| formula | space group | case | theory | remark | result | experimental value |
|---|---|---|---|---|---|---|
| Ce2Ir5B2 | R-3m | (0001) surface, another cut | DFT (PBE) | - | surface energy σ 2.1 J/m2 | - |
| HfO2: the (−111) surface of monoclinic HfO2 with 3 F and 3 H added, structure 117a1a | - | - | Our DFT code (PBEsol) | - | energy referenced to the starting point -0.58 eV | - |
| Ge1 O3 Sn1 | R-3 | - | G₀W₀@r2SCAN, before the exciton | - | calculated fundamental gap from G0W0 without electron–hole interaction 3.85 eV | - |
| Cu2O grown in a hydrogen ambient (10^−2 bar, 600 °C, anion share 0.2) with Na at a doping level of 10^18 cm⁻³ and given a post-growth anneal at 400 °C | - | - | Our DFT code (r2SCAN) | hydrogen from H2 or its compound with the anion, whichever gives it the lower chemical potential | acceptor transition level relative to the VBM 0.145 eV; log₁₀(compensating charge density/cm⁻³) 13.69 | - |
| InSe, doped with 10^15.3 cm⁻³ Zn, grown at 600 °C with anion share 1 | - | - | Our DFT code (r2SCAN) | - | log₁₀(p/cm⁻³) 15.25; acceptor transition level relative to the VBM 0.0880 eV; log₁₀(compensating charge density/cm⁻³) 14.33; dopant supersaturation -0.330 eV | - |
| zirconium phosphite | P-3 | - | DD-r2SCANH with spin-orbit coupling | - | calculated bandgap energy 8.2 eV | - |
| calcium lanthanum hydride CaLa4H14 | I4/m | element: H, temperature: 600, vacancies: 2 | PET-MAD, by classical dynamics | - | log10 H self-diffusivity (or upper limit) in MD simulations with a universal machine-learned force field at T = 600 K and 2% H-site vacancy concentration -5.49 cm²/s; log10 partial ionic conductivity of hydrogen at 600 K with 2% of H sites unoccupied (MD with a universal ML force field, value or upper bound) -0.05 S/cm; activation energy of hydrogen self-diffusion with 2% vacancies on the hydrogen sublattice from molecular dynamics with a universal machine-learning interatomic potential 0.29 eV | - |
| ThBi2 | P4/nmm | (110) surface | r2SCAN+rVV10 | - | surface energy σ 0.9 J/m2 | - |
| GaAs-based alloy (GaP fraction: 50%, dopant: Be, doping level: 10^18.95/cm³, growth temp.: 1000 °C, anion share: 0.45) | - | - | Our DFT code (r2SCAN) | in holes, at the solubility limit | log10 of the doping limit in cm⁻³ 20.54 | - |
| alpha-titanium | - | - | r2SCAN meta-GGA | - | total magnetic moment per atom 0.0 μ_B/atom | - |
| Tb2Al3C3H2 | P63/mmc | - | r2SCAN meta-GGA | - | heat of formation -0.5 eV per atom | - |
| lead cadmium iodide PbCdI3 | P-3m1 | (0001) surface | r2SCAN+rVV10 | - | surface energy σ 0.1 J/m2 | - |
| thallium bismuth chloride TlBiCl6 | P312 | (0001) surface | band alignment in G0W0 (on r2SCAN's bands) | - | G₀W₀ ionisation potential (IP) 8.82 eV; electron affinity χ of the lowest-energy surface from G_0W_0 5.42 eV | - |
| Br-terminated Si-face 3C-SiC(111) under −2.05% strain | - | - | DFT (PBEsol) | counted from the hydrogen-terminated face | surface stress change -10.2 N/m | - |
| intermetallic LaAu (110) surface | Pnma | - | DFT (PBE) | - | surface energy σ 0.8 J/m2 | - |
| As2 In1 O8 Sc1 | P21/c | - | r2SCAN meta-GGA | - | mass density 4.58 g/cm3; E_hull (compound itself excluded from the hull) 23 meV/atom; cohesive energy (E_coh) 4.92 eV per atom | - |
| potassium tantalum nitride KTaN2 | P4/nmm | - | r2SCAN meta-GGA | - | heat of formation -1.0 eV per atom | - |
| ErNi2Ge2 | I4/mmm | (103) surface | RPBE | - | RPBE ΔE_ads(*H) 0.14 eV; ΔE_ads(CH3) at the RPBE level 0.86 eV; DFT-RPBE adsorption energy of atomic hydrogen minus that of CH3 -0.71 eV | - |
| copper aluminium disulphide | Pmc21 | - | the study of doping limits (r2SCAN, against HSE06's band edges) | - | p-type doping limit relative to the valence band maximum -0.34 eV; n-type Fermi-level limit below EC 1.40 eV | - |
| tungsten molybdenum boride WMoB2 | I41md | - | r2SCAN meta-GGA | - | mass density 12.14 g/cm3; E_hull (compound itself excluded from the hull) -2 meV/atom; cohesive energy (E_coh) 6.94 eV per atom; electronic density of states at the Fermi level N(EF) 0.31 per eV per atom | - |
| orthorhombic perovskite calcium hafnium sulfide | - | hydrogen interstitial | the study of a defect (r2SCAN, against HSE06's band edges) | - | defect formation enthalpy at mid-gap EF under the growth conditions most favourable to the defect 0.96 eV | - |
| strontium bismuth iodide Sr2BiI | R-3m | - | r2SCAN+rVV10 | - | cell volume per atom 40 Å³ per atom | - |
| O3 Sr2 | P4/mmm | - | r2SCAN+rVV10 | - | mass density 4.72 g/cm3; E_hull (compound itself excluded from the hull) 78 meV/atom; cohesive energy (E_coh) 4.92 eV per atom | - |
| BAs | R3m | - | HSE06 hybrid DFT | - | calculated lowest direct bandgap 3.30 eV | BAs (zinc blende, F-43m): smallest direct gap = 4.12 eV (300 K, spectroscopic ellipsometry) |
| intermetallic Ni2Rh2Pt | I4/mmm | - | r2SCAN meta-GGA | - | maximum local moment m_max 0.94 μ_B; saturation magnetisation μ_0M_s 0.00 T; abs((N_↑ − N_↓)/(N_↑ + N_↓)) at EF 0.0 %; magnetic energy difference ΔE = E_other − EFM (lowest-energy other order) -5 meV per magnetic atom | - |
| Zr3Si5 on silicon doped at 2.5 × 10²⁰ cm⁻³ with gallium occupying 2/3 of the sites in plane 1 | - | - | Our DFT code (LDA) | - | interfacial separation energy 2.95 J/m2; energy depth of EF within the slab's own electronic bands 0.00 eV; log10 of the n-type specific contact resistivity -9.16 Ω cm²; log₁₀ ρc,p -8.78 Ω cm² | - |
| Si: silicon with 1 C, 1 O, 1 Si and 1 H added, structure 65a9fc | - | - | Our DFT code (PBEsol) | - | energy referenced to the starting point -2.66 eV | - |
| 400 °C-annealed InAs with a GaAs content of 47% and zinc doping of 10^20.11 cm⁻³ (growth conditions: 900 °C, anion share 0.65, 10^−1 bar hydrogen) | - | - | HSE (33% exact exchange) defect energies in mass action | in holes, at the solubility limit | log10 of the doping limit in cm⁻³ 20.00 | - |
| magnesium tin iodide MgSnI4 | P-3m1 | - | HSE06 hybrid DFT | - | calculated lowest direct bandgap 2.79 eV | - |
| AlSb, doped with 10^19.5 cm⁻³ Be, grown at 550 °C with anion share 0.8 | - | - | VASP (PBEsol) | - | log₁₀(p/cm⁻³) 19.50; acceptor transition level relative to the VBM 0.0286 eV; dopant supersaturation -0.0214 eV | - |
| Σ = 5 (210) boundary in copper with two B segregants | - | - | VASP (PBEsol) | - | interfacial separation energy 3.45 J/m2; solute segregation energy -1.53 eV per solute; excess volume per GB area ΔV/A 0.550 Å | - |
| AlN:(Sr–O) | - | - | VASP (PBE+U) | - | transition level referenced to the VBM 1.022 eV; log10 hole capture coefficient -8.84 cm³/s; energy of the luminescence band 3.97 eV | - |